| Crystal | Symmetry | Functional | Volume [Å³/atom] | measured |
|---|---|---|---|---|
| bismuth | Cmce | r2SCAN+rVV10 | 35.5 | Bi (R-3m): volume = 34.99 Å³/atom (4 K, diffraction) |
| Ag2InGe | Pmma | r²SCAN | 20.0 | - |
| Ti2MnAl5 | P4/mmm | GGA-PBEsol | 14.7 | - |
| Ca2La2O5 | Cmcm | r²SCAN | 15.7 | - |
| MnFe6In5O18 | Pnnm | r2SCAN+U+rVV10 | 11.5 | - |
| La2SiO4 | Pc | r²SCAN | 16.3 | - |
| MAX-phase Ti2GaN | - | r²SCAN | 12.9 | - |
| YHf3N5 | R3 | r²SCAN | 11.9 | - |
| IrSbTe4 | P1 | r2SCAN+rVV10 | 28.3 | - |
| KGeH3 | Pnma | r2SCANh | 16.6 | - |
| Bi2AlO5 | Cc | r2SCAN+rVV10 | 12.8 | - |
| LiCr2AlSi2 | P4mm | r²SCAN | 14.9 | - |
| Li2IrTeSe5 | Pmn21 | r²SCAN | 21.9 | - |
| chalcopyrite beryllium silicon nitride | - | r²SCAN | 8.3 | BeSiN2 (Pna21): volume = 8.36 Å³/atom (diffraction) |
| BiAuO(SO4) | P21/c | r2SCAN+rVV10 | 15.3 | - |
| Ti3Mn4GaH | P4/mmm | r²SCAN | 13.2 | - |